Calculated properties

SrRu2O6 in P-31m, -4.5% biaxial strain in the (0001) plane by PBE0 (remark: doubtful) → calculated smallest direct gap 1.173 eV [experiment: unstrained SrRu2O6 (P-31m): band gap 0.4 eV (single crystal, 10 K, Ru L3 RIXS)]
Sc6O in P-31m, P = 2 GPa by SCAN+rVV10 → volume 20.3 Å³ per atom
CdMgSTe in Pmm2, -2.25% biaxial strain in the (100) plane by DFT (r2SCAN) (remark: without LO-TO splitting) → top optical phonon 340 cm⁻¹
VRuIrGa in F-43m, at 4.5 GPa by v2-sregTM → net moment 0.25 μB per atom